First-principles data

| Compound | Space group | Theory | Remark | Result | measured |
|---|---|---|---|---|---|
| Mo₃C₂ | Cmcm | r2SCAN | - | magnetization M 0.00 μB per atom | - |
| RhFeAs | Pnma | PBE | - | magnetization M 0.74 μB per atom | - |
| NiSc | Pnma | r2SCAN | - | bulk modulus B_0 101 GPa | - |
| CrCoCsCl₆ | F4̄3m | r2SCAN | - | E_f -1.39 eV per atom | - |
| rock salt InN | - | r2SCAN | - | volumetric mass density 8.48 g/cm³; formation energy ΔE_cp relative to the most competing phases 169 meV atom⁻¹; cohesive energy per atom 3.52 eV per atom | InN (P63mc): cohesive energy = 3.86 eV per atom (heats of formation); InN (wurtzite, P63mc): density = 6810 kg/m³ (300 K) |
| PbFe₂As₂O₁₀H₂ | C2/m | r2SCAN | - | calculated bandgap 1.49 eV | - |
| ZrPa₃S₄ | R3̄m | r2SCAN | - | mean atomic volume 20.1 Å³/atom | - |
| AlAgGeTe₄ | I4̄ | HSEsol | - | magnetization M 0.00 μB per atom | - |
| Bi₂BaO₄Cl | P4/mmm | r²SCAN+rVV10 | - | magnetization M 0.12 μB per atom | - |
| Ac₂HAsO₂ | P3m1 | r2SCAN | - | E_f -2.35 eV per atom | - |
| IrFeAgBaO₆ | R3 | r²SCAN+U | - | site magnetic moment (max.) 3.93 μ_B; spontaneous magnetization 0.00 T; ferromagnetic stabilization energy relative to the lowest competing magnetic order -59 meV per magnetic atom | - |
| Bi₂Eu₂Ca₂O | I4/mmm | r²SCAN+rVV10 | the magnetic order is undecided | site magnetic moment (max.) 6.81 μ_B; spontaneous magnetization 0.85 T; modulus of the electron spin polarization P(E_F) 99 %; ferromagnetic stabilization energy relative to the lowest competing magnetic order 1 meV per magnetic atom | - |
| K6O(O2)2 | C2/m | PBE | - | magnetization M 0.00 μB per atom | - |
| Pb₂K₂Si₂O₇ | P3̄m1 | r2SCAN | - | magnetization M 0.00 μB per atom | - |
| FeV₂B₄ | Immm | PBE | - | volumetric mass density 5.68 g/cm³; formation energy ΔE_cp relative to the most competing phases 175 meV atom⁻¹; cohesive energy per atom 6.32 eV per atom; electronic DOS g(E_F) 0.38 per eV per atom | - |
| WOI₃ | P4₂/mnm | r²SCAN+U+rVV10 | - | calculated smallest valence-to-conduction band separation at the same k-point 0.81 eV | - |
| Al₂SrSe₄ | Ama2 | r²SCAN+rVV10 | - | volumetric mass density 4.08 g/cm³; formation energy ΔE_cp relative to the most competing phases 12 meV atom⁻¹; cohesive energy per atom 4.35 eV per atom | - |
| ZnBaSi | P6̄m2 | r2SCAN | - | mean atomic volume 26.7 Å³/atom | ZnBaSi (P63/mmc): volume = 26.90 Å³/atom (diffraction) |
| CuK₃Te₂O₉ | Cmcm | r2SCAN | - | magnetization M 0.13 μB per atom | - |
| SnCoY | Pnma | PBE | - | E_f -0.50 eV per atom | - |
| Mn₃B₂O₆ | C2/m | the learned potential PET-OMATPES, at its own relaxed structure and not DFT's | - | MLIP-relaxed volume 10.65 Å³/atom; E_f (MLIP energies, MLIP-relaxed geometries) -2.250 eV per atom; MLIP energy above competing phases (MLIP-relaxed structures) 25 meV atom⁻¹ | Mn3B2O6 (Pnnm): volume = 10.44 Å³/atom (diffraction) |
| AuAgO₂ | P2₁/c | HSE06 | - | mean atomic volume 14.8 Å³/atom | - |
| TlLaBr4 | R-3m | r2SCAN | - | volumetric mass density 5.14 g/cm³; formation energy ΔE_cp relative to the most competing phases 61 meV atom⁻¹; cohesive energy per atom 3.71 eV per atom | - |
| ReLiO₄ | P6₃mc | r²SCAN+U | - | volumetric mass density 2.84 g/cm³; formation energy ΔE_cp relative to the most competing phases 20 meV atom⁻¹ | ReLiO4 (P-1): density = 4.81 g/cm³ |
| VRb₃O₄ | Pmn2₁ | r2SCAN | - | volumetric mass density 3.62 g/cm³; formation energy ΔE_cp relative to the most competing phases 56 meV atom⁻¹; cohesive energy per atom 4.58 eV per atom | - |
| Cu2ZnSiS4 | Pmn21 | DD-r²SCANH with spin-orbit coupling | - | DD-r2SCANH minimum direct gap minus fundamental gap 0.00 eV | - |
| AlLi₂NaF₆ | P1̄ | HSE06 | - | calculated bandgap 10.37 eV | - |
| TcRb₂OF₄ | Cmc2₁ | r2SCAN | - | magnetization M 0.00 μB per atom | - |
| Cu₄KS₃ | P4/mmm | PBE | - | mean atomic volume 17.8 Å³/atom | - |
| antiperovskite SnCa₃O | - | r2SCAN | - | magnetization M 0.00 μB per atom | - |
| CsMn4As3 | P4/mmm | r2SCAN | - | calculated smallest valence-to-conduction band separation at the same k-point 0.63 eV | - |
| SiBO₃F | P2₁ | r²SCAN+rVV10 | - | volumetric mass density 2.81 g/cm³; cohesive energy per atom 6.28 eV per atom | - |